Relaxed structures from a DFT study of Ta on Zr's site in PbZrO3 (Pbam)

They can include metastable forms and reference structures, such as a clean host or a free molecule. Learned potentials proposed many of the starting structures, and made any amorphous part.

A periodic cell (O96Pb32TaZr31, charge -4, atomic moments summing to 0.7 μB), relaxed in r2SCAN:
160
Lattice="0 11.8259 -8.2202 0 -11.8259 -8.2202 -11.8314 0 -8.2202" pbc="T T T"
O -11.796 0.079 -22.322
Pb -10.5 1.61 -20.901
O -10.575 -1.805 -20.561
O -6.003 -0.042 -18.873
Zr -10.334 4.422 -18.593
O -11.791 -5.931 -18.531
Zr -10.284 -1.486 -18.497
O -8.917 0.03 -18.537
Zr -7.435 1.469 -18.539
Zr -10.36 -7.414 -18.391
O -9.019 -3.073 -18.403
O -11.679 2.856 -18.371
O -5.771 2.831 -18.255
O -6.032 -2.868 -18.206
O -8.766 3.021 -18.127
Pb -10.541 -10.274 -16.616
Pb -10.562 1.512 -16.584
Pb -10.061 7.394 -16.591
Pb -7.13 -1.501 -16.481
Pb -4.701 1.487 -16.471
Pb -7.695 4.342 -16.452
O -10.981 -7.962 -16.424
O -7.618 -4.689 -16.421
O -10.654 -1.107 -16.447
O -4.782 -1.081 -16.446
O -7.08 1.137 -16.448
O -10.113 4.732 -16.44
O -7.644 7.097 -16.429
O -10.593 10.561 -16.447
Pb -10.073 -4.711 -16.287
Pb -7.693 -7.329 -16.246
O -9.401 -9.445 -14.659
O -3.115 -3.049 -14.684
O -8.691 3.086 -14.681
Ta -10.193 -7.428 -14.594
O -8.967 -2.975 -14.554
O -6.053 -2.817 -14.64
O -0.222 -2.803 -14.621
O -5.739 2.819 -14.597
O -2.768 3.149 -14.559
O -9.084 8.671 -14.557
O -11.623 2.8 -14.453
Zr -7.479 -10.328 -14.422
O -11.746 -5.966 -14.405
Zr -7.318 -4.355 -14.366
Zr -10.289 -1.463 -14.405
Zr -4.374 -1.462 -14.394
Zr -1.534 1.449 -14.413
Zr -7.44 1.47 -14.385
Zr -4.484 4.438 -14.406
Zr -10.405 4.464 -14.394
Zr -7.33 7.38 -14.394
Zr -10.281 10.318 -14.423
O -3.003 0.045 -14.347
O -8.923 0.051 -14.29
O -5.952 -5.925 -14.216
O -11.81 5.929 -14.212
O -5.873 5.948 -14.177
O -8.752 11.64 -14.174
O -9.037 -5.714 -14.073
O -0.017 3.027 -14.077
O -2.958 5.942 -14.065
O -3 -5.871 -14.01
O -5.972 -0.031 -14.011
O -8.822 5.868 -14.013
Pb -7.6 -7.465 -12.724
Pb -1.526 4.242 -12.628
O -7.448 -9.994 -12.354
O -4.254 -7.72 -12.352
O -10.094 -7.577 -12.439
Pb -4.112 7.267 -12.373
Pb -7.138 10.419 -12.426
Pb -1.822 -7.51 -12.305
Pb -10.034 -4.507 -12.319
Pb -4.109 -4.516 -12.305
O -7.547 -4.109 -12.309
O -1.609 -4.065 -12.333
O -10.561 -1.809 -12.336
O -4.569 -1.802 -12.337
Pb -1.109 -1.499 -12.319
Pb -7.09 -1.373 -12.339
Pb -4.646 1.577 -12.262
Pb -10.603 1.671 -12.348
O -7.386 1.805 -12.332
O -1.689 1.753 -12.329
O -10.1 4.074 -12.311
O -4.299 4.079 -12.333
Pb -7.688 4.509 -12.34
Pb -9.978 7.408 -12.302
O -7.524 7.712 -12.338
O -4.558 10.032 -12.344
O -2.958 -5.874 -10.653
O -8.856 5.89 -10.658
O -6.002 -0.069 -10.638
O -0.105 -0.068 -10.554
O -5.868 5.964 -10.571
O -3.037 6.002 -10.571
O -11.66 2.761 -10.493
O -8.966 -5.776 -10.445
O -5.783 -5.8 -10.381
O -8.884 0.017 -10.426
O 0.001 5.858 -10.412
O -3.063 -11.751 -10.314
Zr -4.504 -7.405 -10.276
Zr -7.299 -4.466 -10.287
Zr -1.39 -4.473 -10.287
Zr -10.28 -1.458 -10.302
Zr -4.391 -1.481 -10.295
O -3.089 0.093 -10.322
Zr -7.431 1.501 -10.284
Zr -1.514 1.464 -10.321
Zr -4.487 4.458 -10.301
Zr -1.405 7.31 -10.32
Zr -7.32 7.389 -10.273
Zr -4.402 10.364 -10.312
O -5.643 2.706 -10.22
O -2.751 -8.664 -10.116
O -0.194 -2.818 -10.073
O -3.116 -3.061 -10.025
O -8.978 -3.003 -10.02
O -6.067 -2.834 -9.988
O -2.804 3.087 -9.964
O -3.05 8.836 -9.984
O -0.117 8.904 -9.992
O -8.784 2.997 -9.924
Pb -4.134 -4.439 -8.259
Pb -7.146 -1.525 -8.276
Pb -1.179 -1.546 -8.266
Pb -4.614 1.451 -8.274
Pb -1.71 4.337 -8.3
Pb -4.127 7.456 -8.298
Pb -1.186 10.208 -8.33
O -1.22 -10.318 -8.235
Pb -1.607 -7.532 -8.224
O -4.246 -7.078 -8.23
O -1.754 -4.729 -8.239
O -4.766 -1.092 -8.221
O -7.083 1.183 -8.214
O -1.18 1.234 -8.231
O -4.105 4.785 -8.231
O -1.735 7.049 -8.224
O -3.092 -3.042 -6.425
O -6.107 -2.801 -6.406
O -0.173 -2.828 -6.387
O -2.742 3.14 -6.421
Zr -1.354 -4.5 -6.192
Zr -4.387 -1.508 -6.18
Zr -1.515 1.452 -6.201
O -5.602 2.694 -6.223
Zr -4.473 4.458 -6.22
Zr -1.42 7.369 -6.173
O -3.115 0.124 -6.088
O -0.111 -0.063 -5.827
O -5.987 -0.016 -5.757
Pb -4.631 1.456 -4.325
Pb -1.126 -1.502 -4.18
O -1.605 1.752 -4.151
O -1.554 -4.14 -4.13
O -0.13 -0.104 -2.327
Zr -1.551 1.451 -2.104

A periodic cell (O48Pb16TaZr15, charge -4, atomic moments summing to 0.6 μB), relaxed in r2SCAN with forces of up to 0.15 eV/Å left:
80
Lattice="-5.9157 0 8.2202 5.9157 0 8.2202 0 11.8259 0" pbc="T T T"
O 0.008 3.058 1.582
O 0.068 5.93 1.94
O -0.171 8.956 1.874
Zr -1.401 7.359 2.011
Zr -1.464 1.458 2.07
Ta 1.469 4.39 2.125
O -0.045 11.738 2.272
Pb 1.884 2.106 4.023
O -1.481 1.789 4.099
Pb -1.669 4.495 4.075
O 0.817 4.701 4.057
O -1.565 7.523 4.113
O 1.315 10.027 4.111
Pb -1.071 10.429 4.141
Pb 1.687 7.362 4.22
O 3.025 5.789 5.783
O -2.813 5.734 5.931
O -0.026 11.761 5.925
Zr -1.463 1.464 6.128
Zr 1.484 4.377 6.107
O -2.878 11.727 6.064
Zr 4.311 1.482 6.166
Zr -1.421 7.38 6.204
O -3.223 8.644 6.219
O 2.622 8.588 6.234
Zr -4.381 10.364 6.181
Zr 1.545 10.368 6.168
O 3.168 11.588 6.177
O 0.175 6.106 6.269
O -0.224 9.017 6.304
O -2.951 2.915 6.478
O -0.031 2.997 6.606
O 3.024 2.951 6.906
Pb -4.621 1.684 8.131
Pb -1.729 4.358 8.083
O -1.243 1.06 8.228
O 4.697 1.068 8.206
O 1.7 4.842 8.235
O -1.839 7.189 8.249
O 4.069 7.217 8.193
Pb 1.594 7.277 8.161
Pb -1.245 10.435 8.205
O -4.704 10.522 8.211
O 1.217 10.527 8.227
Pb 1.265 1.652 8.297
Pb 4.22 4.357 8.346
O -4.237 4.777 8.251
Pb -4.272 7.311 8.286
Pb 4.707 10.423 8.276
O -2.889 3.009 9.592
O 0.06 2.917 9.972
O 3.015 2.972 9.983
O -0.268 9.056 10.138
O -3.247 8.612 10.152
O -2.738 11.557 10.231
Zr -1.593 1.46 10.276
Zr 1.386 4.489 10.29
O 0.115 6.093 10.286
Zr -1.457 7.415 10.294
O 2.742 8.677 10.268
Zr -4.366 10.346 10.284
Zr 1.542 10.363 10.259
O 3.009 11.777 10.36
O 0.088 0.057 10.59
O -2.986 5.724 10.586
O 3.048 5.795 10.56
Pb 1.207 1.46 12.322
O -1.088 1.78 12.328
O 1.539 4.111 12.34
Pb -1.781 4.363 12.317
Pb 1.859 7.537 12.292
O -1.658 7.709 12.327
O 1.291 10.003 12.329
Pb -1.136 10.338 12.357
O 0.098 0.074 14.066
Zr 1.394 4.488 14.374
O 0.14 6.101 14.38
Zr -1.443 7.396 14.382
O -0.299 9.09 14.512
O 0.035 2.94 14.688

A periodic cell (O96Pb32TaZr31, charge -4, atomic moments summing to 0.6 μB), relaxed in r2SCAN:
160
Lattice="0 11.8259 -8.2202 0 -11.8259 -8.2202 -11.8314 0 -8.2202" pbc="T T T"
Pb -9.927 2.111 -20.623
O -10.977 4.783 -20.59
O -10.523 -1.764 -20.545
O -5.828 0.097 -18.789
O -11.83 -5.878 -18.63
Zr -10.433 -7.351 -18.481
Zr -10.29 -1.43 -18.485
Zr -7.541 1.506 -18.534
Zr -10.352 4.38 -18.513
O -9.157 -3.161 -18.362
O -8.666 -0.215 -18.394
O -11.695 6.073 -18.375
O -6.203 -2.73 -18.337
O -11.711 -8.948 -18.211
O -5.895 2.938 -18.19
O -11.829 2.989 -18.037
O -8.796 2.978 -17.726
Pb -10.611 -10.198 -16.455
Pb -7.67 -7.445 -16.524
Pb -7.222 -1.419 -16.516
O -1.24 1.141 -16.465
Pb -4.771 1.558 -16.485
Pb -10.193 7.369 -16.467
O -10.629 10.572 -16.457
O -10.101 -7.034 -16.429
O -7.735 -4.686 -16.44
Pb -10.146 -4.461 -16.416
O -10.646 -1.246 -16.421
O -4.744 -1.217 -16.44
O -7.1 1.071 -16.424
Pb -10.618 1.586 -16.413
O -10.075 4.879 -16.388
O -7.719 7.192 -16.436
Pb -7.66 4.363 -16.305
O -8.785 -8.794 -15.023
O -11.795 -8.748 -14.894
O -11.696 2.872 -14.653
O -5.795 2.871 -14.698
O -2.829 3.061 -14.679
O -9.131 -3.172 -14.585
O -3.205 -3.116 -14.562
O -0.204 -2.821 -14.58
O -8.745 3.035 -14.601
O -11.815 -5.938 -14.505
O -6.156 -2.794 -14.512
O -9.152 8.668 -14.465
Zr -7.472 -10.36 -14.392
Zr -4.542 -7.357 -14.389
O -5.831 -5.777 -14.409
Zr -7.36 -4.414 -14.373
Zr -1.453 -4.421 -14.368
Zr -10.312 -1.514 -14.368
Zr -4.402 -1.452 -14.394
Zr -7.462 1.434 -14.369
Zr -1.51 1.471 -14.358
Zr -4.486 4.445 -14.375
Zr -10.442 4.481 -14.366
Zr -7.364 7.389 -14.394
Zr -10.287 10.401 -14.39
Ta -10.363 -7.458 -14.294
O -8.851 -0.06 -14.256
O -2.959 0.013 -14.271
O -0.048 -0.037 -14.207
O -11.825 5.964 -14.215
O -5.845 6.011 -14.241
O -8.918 -6.083 -14.07
O -2.945 -5.946 -13.996
O -11.798 0.032 -14.008
O -5.873 0.047 -14.006
O -8.805 5.85 -14.012
O -2.908 5.853 -14.023
O -7.008 -10.047 -12.355
Pb -1.623 4.504 -12.372
Pb -4.079 7.42 -12.373
Pb -4.726 -10.424 -12.319
O -4.311 -7.749 -12.338
Pb -7.705 -7.448 -12.338
Pb -1.863 -7.356 -12.335
Pb -4.141 -4.378 -12.314
O -7.575 -4.147 -12.339
O -1.666 -4.047 -12.328
O -10.553 -1.84 -12.33
O -4.573 -1.803 -12.333
Pb -7.065 -1.553 -12.291
Pb -1.105 -1.384 -12.323
Pb -10.716 1.439 -12.341
Pb -4.719 1.448 -12.334
O -7.236 1.831 -12.329
O -1.499 1.805 -12.334
O -10.209 4.101 -12.316
O -4.433 4.08 -12.332
Pb -7.748 4.452 -12.327
Pb -10.033 7.532 -12.338
O -7.556 7.742 -12.318
O -4.639 10.025 -12.327
Pb -7.047 10.281 -12.329
Pb -10.172 -4.604 -12.237
O -2.939 -5.956 -10.682
O -11.787 0.043 -10.653
O -5.864 0.05 -10.664
O -8.812 -6.025 -10.65
O -8.809 5.841 -10.604
O -2.853 5.809 -10.622
O -8.817 -0.094 -10.424
O -0.07 -0.068 -10.449
O -2.951 -0.011 -10.388
O -5.839 6.013 -10.401
Zr -1.567 -10.36 -10.271
Zr -4.526 -7.364 -10.27
O -5.795 -5.754 -10.291
Zr -7.353 -4.438 -10.279
Zr -1.446 -4.431 -10.289
Zr -10.311 -1.5 -10.288
Zr -4.385 -1.451 -10.269
Zr -7.461 1.443 -10.289
Zr -1.492 1.488 -10.312
Zr -4.482 4.455 -10.304
Zr -7.357 7.387 -10.258
Zr -4.385 10.352 -10.258
O -6.19 -2.752 -10.193
Zr -1.425 7.377 -10.235
O -9.173 -3.204 -10.132
O -3.227 -3.149 -10.116
O -0.206 -2.832 -10.083
O -3.215 8.665 -10.148
O -0.271 9.071 -10.08
O -2.88 -8.803 -10.041
O -5.797 2.872 -9.969
O -8.764 3.007 -10.024
O -2.886 3 -9.934
Pb -1.193 -1.437 -8.311
Pb -1.746 4.341 -8.264
Pb -1.666 -7.473 -8.161
O -4.176 -7.001 -8.225
O -1.853 -4.709 -8.246
Pb -4.224 -4.455 -8.239
Pb -7.204 -1.446 -8.155
O -4.738 -1.26 -8.221
O -7.098 1.061 -8.248
O -1.253 1.109 -8.185
Pb -4.713 1.582 -8.24
O -4.157 4.833 -8.219
O -1.842 7.123 -8.191
Pb -4.231 7.382 -8.18
Pb -1.19 10.382 -8.137
O -5.852 2.916 -6.523
O -0.237 -2.801 -6.37
O -2.862 3.034 -6.432
O -3.207 -3.176 -6.263
O -6.193 -2.741 -6.3
O -8.658 -0.222 -6.262
Zr -1.398 -4.47 -6.207
Zr -4.378 -1.477 -6.178
Zr -1.568 1.457 -6.169
O -2.895 -0.087 -5.997
O -5.822 0.069 -5.877
O -1.513 -4.213 -4.113
Pb -1.159 -1.525 -4.098
O -1.304 1.833 -4.109
O -2.886 -0.093 -2.212

A periodic cell (O48Pb16TaZr15, charge -4, atomic moments summing to 0.6 μB), relaxed in r2SCAN with forces of up to 0.20 eV/Å left:
80
Lattice="-5.9157 0 8.2202 5.9157 0 8.2202 0 11.8259 0" pbc="T T T"
O 0.174 6.008 2.01
Zr -1.368 7.437 2.003
O -0.341 9.218 1.985
Zr -1.472 1.518 2.092
O 0.156 2.901 2.24
O 0.042 0.073 2.411
Pb 1.435 1.744 3.825
Pb -1.771 4.461 3.963
Pb -1.136 10.372 4.005
O -1.681 1.726 4.141
O 1.714 4.167 4.053
O -1.553 7.733 4.068
O 1.33 10.05 4.108
Pb 1.781 7.346 4.225
O -2.915 5.916 5.619
O 3.018 5.884 5.835
O 0.13 6.038 5.835
O -0.057 11.755 5.944
Zr -1.512 1.466 6.146
Zr 4.404 1.496 6.143
Zr 1.519 10.399 6.133
O 0.197 2.784 6.221
Zr 1.363 4.456 6.156
Zr -1.448 7.377 6.181
Zr -4.341 10.326 6.21
O -2.925 11.759 6.228
O 3.017 11.774 6.174
Zr -4.372 4.505 6.305
O 3.105 3.098 6.381
O -3.112 8.71 6.354
O 2.727 8.714 6.388
O -0.156 8.979 6.393
O -2.979 2.868 6.502
Pb -4.62 1.68 8.113
Pb -1.185 10.33 8.125
O -1.115 1.182 8.244
O 4.743 1.35 8.229
Pb 1.208 1.527 8.195
Pb 4.173 4.388 8.206
O 1.68 4.742 8.214
O -1.466 7.146 8.249
O 4.028 7.113 8.226
Pb 1.668 7.502 8.222
Pb 4.704 10.471 8.193
O -4.775 10.622 8.244
O 1.19 10.662 8.234
O -5.066 3.999 8.282
Pb -1.901 4.635 8.289
Pb -4.5 7.182 8.361
O 3.136 3.124 10.033
Ta -4.304 4.524 10.062
O -3.192 8.656 10.095
O 2.731 8.712 10.08
O -0.178 9.024 10.121
O -3.059 2.818 10.179
O 0.214 2.782 10.24
Zr -1.512 1.433 10.29
Zr 1.377 4.465 10.275
Zr -1.427 7.439 10.298
Zr -4.354 10.338 10.259
Zr 1.536 10.414 10.303
O -2.886 11.713 10.329
O 3.047 11.781 10.284
O 3.03 5.888 10.61
O 0.092 6.012 10.581
O 0.013 11.816 10.611
O -2.936 5.881 10.808
Pb 1.845 7.398 12.242
O -1.51 1.684 12.326
Pb 1.279 1.691 12.445
O 1.726 4.096 12.352
Pb -1.804 4.49 12.436
O -1.601 7.722 12.385
O 1.376 10.078 12.358
Pb -1.095 10.404 12.423
O 0.005 0.009 14.115
O 0.178 2.803 14.287
O 0.089 6 14.428
Zr -1.393 7.43 14.43
O -0.284 9.139 14.493

A periodic cell (O48Pb16TaZr15, charge +1), relaxed in HSE06:
80
Lattice="-5.9157 0 8.2202 5.9157 0 8.2202 0 11.8259 0" pbc="T T T"
O 0.232 2.944 1.845
O -0.174 8.976 1.827
Zr -1.413 7.367 2.05
Ta 1.419 4.464 2.065
O 0.055 5.826 2.138
O 0.016 0.029 2.41
O 1.573 4.171 4.02
Pb 1.116 1.446 4.135
O -1.32 1.825 4.105
Pb -1.843 4.413 4.121
O -1.618 7.677 4.101
O 1.324 10.019 4.107
Pb -1.103 10.334 4.128
Pb 1.845 7.402 4.151
O 0.002 0.004 5.799
O 2.947 5.903 5.794
O -2.972 5.911 5.851
O -2.966 0.009 6.035
O 2.959 -0.001 6.035
O 0.002 5.91 6.045
Zr -1.553 1.465 6.16
Zr 4.368 1.459 6.16
Zr 1.41 4.453 6.156
Zr -1.408 7.367 6.165
Zr -4.365 10.366 6.154
Zr 1.552 10.363 6.168
O 3.148 3.104 6.308
O 0.186 2.828 6.368
O -2.775 3.096 6.396
O -3.138 8.74 6.378
O 2.762 8.717 6.37
O -0.191 9.004 6.375
O -1.201 1.207 8.222
O 4.737 1.236 8.229
Pb -4.741 1.564 8.207
Pb 1.145 1.565 8.226
Pb 4.124 4.348 8.215
Pb -1.784 4.371 8.24
O 1.759 4.704 8.204
O -1.77 7.08 8.219
O 4.152 7.075 8.218
Pb -4.114 7.486 8.217
Pb 1.792 7.458 8.225
Pb -1.161 10.271 8.229
Pb 4.764 10.257 8.214
O -4.73 10.644 8.215
O 1.19 10.635 8.22
O -4.189 4.671 8.3
O 0.162 2.84 10.048
O -3.133 8.74 10.038
O -0.171 8.97 10.046
O -2.84 3.107 10.098
O 3.147 3.088 10.073
O 2.806 8.736 10.055
Zr 4.352 1.445 10.284
Zr -1.562 1.471 10.284
Zr 1.411 4.451 10.278
Zr -1.411 7.371 10.273
Zr -4.36 10.367 10.275
Zr 1.552 10.357 10.278
O -2.953 0 10.41
O 2.956 0.007 10.403
O -0.017 5.895 10.399
O -3.015 5.858 10.561
O 2.966 5.908 10.61
O -0.012 11.823 10.622
Pb 1.11 1.47 12.33
O -1.314 1.816 12.326
O 1.619 4.121 12.339
Pb 1.852 7.375 12.339
O -1.659 7.673 12.318
O 1.325 10.016 12.323
Pb -1.112 10.365 12.326
Pb -1.814 4.431 12.356
O -0.008 11.82 14.019
O -0.02 5.883 14.256
Zr 1.414 4.447 14.386
Zr -1.408 7.363 14.381
O 0.197 2.813 14.6
O -0.186 8.987 14.601

A periodic cell (O48Pb16TaZr15, net moment 1 μB), relaxed in HSE06 with forces of up to 0.13 eV/Å left:
80
Lattice="-5.9157 0 8.2202 5.9157 0 8.2202 0 11.8259 0" pbc="T T T"
O -0.143 8.947 1.826
O 0.225 2.923 1.862
Zr -1.383 7.326 2.047
Ta 1.46 4.453 2.05
O 0.062 5.812 2.11
O -0.007 0.001 2.405
O 1.543 4.243 4.032
O -1.281 1.84 4.101
Pb -1.837 4.215 4.133
O -1.71 7.617 4.081
O 1.294 9.997 4.099
Pb -1.096 10.391 4.094
Pb 1.151 1.481 4.162
Pb 1.615 7.508 4.318
O 2.891 5.932 5.843
O -0.021 11.799 5.752
O -2.984 0.042 6.018
O 2.919 0.05 6.008
O -3.085 6.014 5.999
Zr -1.342 7.358 6.101
Zr 4.389 1.449 6.162
Zr -1.543 1.467 6.189
O -2.724 3.127 6.195
O 3.214 3.143 6.212
Zr 1.408 4.441 6.16
O 2.791 8.736 6.248
Zr -4.35 10.373 6.159
Zr 1.547 10.377 6.19
O 0.283 2.723 6.301
O -0.209 5.649 6.294
O -3.062 8.807 6.397
O -0.172 9.005 6.449
Pb -4.07 7.477 8.096
O -1.19 1.244 8.221
O 4.73 1.287 8.225
Pb -4.716 1.644 8.239
Pb 1.159 1.579 8.25
Pb 4.168 4.404 8.21
O 1.785 4.548 8.193
O -1.735 7.079 8.185
O 4.166 7.092 8.225
Pb 4.803 10.181 8.232
O -4.72 10.674 8.221
O 1.246 10.674 8.218
O -4.233 4.511 8.286
Pb -1.631 4.661 8.263
Pb -1.203 10.178 8.256
Pb 1.783 7.422 8.375
O -3.011 8.838 9.915
O 2.832 8.774 10.039
O -0.117 8.919 9.974
O 0.187 2.799 10.088
O -2.909 3.026 10.225
O 3.173 3.112 10.193
O -0.054 5.86 10.159
Zr 4.37 1.445 10.271
Zr -1.577 1.5 10.279
Zr 1.411 4.457 10.274
Zr -1.478 7.381 10.333
Zr -4.332 10.361 10.265
Zr 1.553 10.368 10.268
O 2.95 0.027 10.426
O -2.951 5.768 10.368
O 2.879 5.984 10.429
O -2.951 11.823 10.44
O -0.027 11.779 10.647
Pb 1.109 1.531 12.337
O -1.281 1.814 12.329
O 1.57 4.235 12.327
Pb 1.814 7.391 12.316
O -1.244 7.558 12.325
O 1.322 9.971 12.33
Pb -1.097 10.377 12.306
Pb -1.823 4.405 12.441
O -0.047 11.763 13.997
Zr 1.434 4.46 14.405
O -0.133 5.755 14.382
Zr -1.419 7.356 14.358
O 0.257 2.744 14.552
O -0.116 8.925 14.691

A periodic cell (O48Pb16TaZr15, charge -1), relaxed in HSE06:
80
Lattice="-5.9157 0 8.2202 5.9157 0 8.2202 0 11.8259 0" pbc="T T T"
O -0.158 8.952 1.821
O 0.239 2.848 1.954
Ta 1.421 4.459 2.033
O -0.028 5.726 1.982
Zr -1.37 7.331 2.077
O -0.02 11.799 2.432
O 1.515 4.296 4.03
Pb 1.126 1.506 4.134
O -1.246 1.808 4.106
Pb -1.849 4.151 4.084
O -1.629 7.553 4.099
O 1.354 9.991 4.108
Pb -1.076 10.372 4.102
Pb 1.833 7.522 4.193
O -0.029 11.779 5.767
O -2.972 0.014 5.997
O 2.942 0.02 6.037
O -2.815 3.056 6.077
O 3.144 3.088 6.094
Zr 1.395 4.462 6.141
O 2.915 5.894 6.122
O -3.089 6.01 6.147
Zr -1.374 7.368 6.116
Zr -1.557 1.458 6.179
Zr 4.376 1.455 6.185
Zr -4.366 10.388 6.162
Zr 1.537 10.395 6.191
O 0.228 2.743 6.26
O -0.18 5.728 6.354
O -3.077 8.803 6.384
O 2.815 8.78 6.386
O -0.166 8.977 6.422
Pb 4.315 4.73 7.962
Pb -4.056 7.482 8.121
O -1.212 1.284 8.213
O 4.713 1.302 8.233
Pb -4.735 1.75 8.211
Pb 1.179 1.763 8.221
O 1.617 4.299 8.193
O 4.222 7.178 8.202
Pb 4.769 10.109 8.196
O -4.714 10.626 8.209
O 1.216 10.604 8.234
O -4.336 4.317 8.298
Pb -1.481 4.811 8.332
O -1.721 7.184 8.253
Pb 1.873 7.487 8.267
Pb -1.186 10.116 8.264
O -3.085 8.802 10.006
O 0.177 2.783 10.144
O -0.164 5.762 10.089
O 2.834 8.778 10.066
O -0.185 8.968 10.061
Zr -1.568 1.48 10.244
Zr 4.361 1.447 10.265
O -2.871 3.057 10.324
Zr 1.437 4.486 10.258
O -3.065 5.82 10.302
O 2.873 5.974 10.321
Zr -4.364 10.384 10.253
Zr 1.553 10.377 10.267
O 2.95 0.012 10.442
O 3.097 3.044 10.389
O -2.943 11.815 10.415
Zr -1.503 7.404 10.475
O -0.034 11.793 10.675
Pb 1.122 1.561 12.301
O -1.282 1.813 12.322
Pb -1.829 4.177 12.327
O 1.492 4.36 12.337
O -0.636 7.368 12.322
Pb 1.75 7.473 12.3
O 1.322 9.963 12.327
Pb -1.096 10.428 12.297
O -0.043 11.785 13.979
Zr -1.452 7.4 14.179
Zr 1.451 4.48 14.393
O 0.197 2.776 14.538
O -0.17 5.735 14.547
O -0.153 8.959 14.629

A periodic cell (O48Pb16TaZr15, charge -2, net moment 1 μB), relaxed in HSE06 with forces of up to 0.12 eV/Å left:
80
Lattice="-5.9157 0 8.2202 5.9157 0 8.2202 0 11.8259 0" pbc="T T T"
O -0.155 8.953 1.901
O 0.235 2.822 2.015
Ta 1.419 4.425 2.041
O -0.04 5.713 1.977
Zr -1.367 7.301 2.064
O -0.032 11.799 2.439
O 1.502 4.386 4.019
Pb 1.106 1.488 4.119
O -1.319 1.789 4.107
Pb -1.812 4.142 4.078
O -1.62 7.412 4.106
O 1.345 10.033 4.104
Pb -1.064 10.347 4.054
Pb 1.856 7.388 4.173
O -0.05 11.768 5.76
O -3.001 0.04 6.069
O 2.894 0.067 6.07
Zr 4.358 1.475 6.15
Zr 1.394 4.429 6.122
Zr -1.375 7.362 6.127
Zr -1.559 1.444 6.193
O 0.254 2.719 6.201
O -2.763 3.09 6.17
O 3.193 3.171 6.182
Zr -4.375 10.384 6.193
Zr 1.541 10.392 6.161
O -0.19 5.704 6.344
O -3.075 8.77 6.306
O 2.849 8.802 6.289
O -3.065 5.951 6.369
O 2.812 5.972 6.414
O -0.141 8.947 6.387
Pb 4.151 4.608 8.03
O -1.186 1.345 8.22
O 4.724 1.393 8.22
Pb -4.735 1.728 8.189
Pb 1.172 1.734 8.248
O 1.525 4.226 8.213
Pb -1.623 4.79 8.234
Pb -4.03 7.449 8.165
Pb 1.899 7.445 8.196
O 4.299 7.389 8.19
Pb 4.755 9.979 8.185
O -4.699 10.556 8.234
O 1.236 10.557 8.21
O -4.466 4.249 8.261
O -1.657 7.271 8.277
Pb -1.164 10.046 8.28
O -0.161 8.969 10.043
O -3.135 5.853 10.114
O 2.889 5.943 10.107
O -3.067 8.802 10.088
Zr 4.356 1.447 10.245
O 0.218 2.733 10.225
O -2.906 3.078 10.23
O 2.834 8.762 10.196
Zr 1.552 10.373 10.24
Zr -1.599 1.526 10.27
O 3.132 3.071 10.296
Zr 1.42 4.473 10.27
O -0.207 5.729 10.282
Zr -4.353 10.378 10.266
O -2.971 0.018 10.363
O 2.943 0.02 10.39
Zr -1.495 7.393 10.505
O -0.025 11.767 10.608
Pb 1.075 1.526 12.29
O -1.352 1.59 12.32
O 1.694 4.378 12.334
Pb 1.744 7.638 12.287
O -0.606 7.722 12.329
O 1.344 10.014 12.333
Pb -1.096 10.465 12.286
Pb -1.561 4.574 12.358
O -0.048 11.749 14.055
Zr -1.449 7.396 14.171
O 0.255 2.709 14.434
Zr 1.44 4.445 14.389
O -0.238 5.674 14.354
O -0.109 8.938 14.642

A periodic cell (O48Pb16TaZr15, charge -3), relaxed in HSE06:
80
Lattice="-5.9157 0 8.2202 5.9157 0 8.2202 0 11.8259 0" pbc="T T T"
O 0.151 2.931 1.832
O -0.268 9.122 2.012
Zr -1.324 7.352 2.13
O 0.185 5.929 2.221
O 0.052 0.089 2.373
Ta 1.564 4.426 2.368
Pb 1.386 7.099 4.037
Pb 1.163 1.347 4.124
O -1.34 1.779 4.121
O 0.745 3.851 4.074
Pb -1.689 4.102 4.091
O -1.897 7.466 4.114
O 1.336 10.274 4.12
Pb -1.058 10.377 4.137
O 0.037 0.07 5.866
Zr 1.509 4.429 5.935
O 0.121 5.996 5.984
Zr -1.366 7.371 6.117
O 3.028 11.744 6.079
O -2.892 11.762 6.057
Zr -1.528 1.441 6.216
Zr 4.369 1.434 6.17
O 2.995 2.923 6.231
O -2.824 3.071 6.237
O -3.231 8.676 6.244
O -0.268 9.115 6.194
Zr 1.593 10.312 6.165
Zr -4.382 10.421 6.201
O 2.823 8.731 6.261
O 0.098 2.886 6.416
O 3.173 5.758 6.35
O -2.868 5.888 6.476
Pb -4.166 7.309 7.964
Pb 1.194 1.903 8.148
O 4.654 1.334 8.21
O 1.666 4.324 8.178
Pb -1.895 4.416 8.171
Pb 4.042 4.42 8.24
O -1.5 7.582 8.183
Pb -1.18 10.066 8.22
Pb 4.73 10.052 8.233
O -4.708 10.429 8.232
O 1.195 10.417 8.225
O -1.269 1.307 8.251
Pb -4.7 1.92 8.327
O -4.243 4.356 8.345
O 4.428 7.564 8.279
Pb 1.82 7.326 8.468
O 3.067 5.888 10.005
O 0.129 2.897 10.144
O -2.769 5.726 10.118
O 0.217 6.125 10.107
Zr 4.404 1.447 10.238
O -2.967 2.91 10.203
O -3.112 8.708 10.231
O 2.708 8.688 10.202
O -0.225 9.08 10.225
Zr -1.559 1.427 10.282
O 3.117 3.079 10.265
Zr 1.392 4.483 10.305
Zr -1.447 7.376 10.276
Zr -4.331 10.306 10.29
Zr 1.55 10.422 10.255
O -2.88 11.727 10.389
O 3.016 11.791 10.384
O 0.063 0.049 10.665
Pb 1.053 1.497 12.324
O -1.308 1.793 12.332
Pb -1.879 4.482 12.277
O 1.669 4.479 12.348
O -1.436 7.478 12.331
Pb 1.694 7.663 12.324
O 1.362 10.028 12.331
Pb -1.122 10.233 12.322
O 0.069 0.053 13.997
Zr 1.388 4.476 14.373
Zr -1.456 7.376 14.377
O 0.128 2.908 14.548
O -0.215 9.08 14.461
O 0.222 6.129 14.58
